CaAl2(CO3)2(OH)4·4H2O (P-1): calculated and measured properties

### Volume
| source | value | notes |
|---|---|---|
| r²SCAN+rVV10 | 8.19 Å³/atom | calculated |
| lab | 8.67 Å³/atom | diffraction |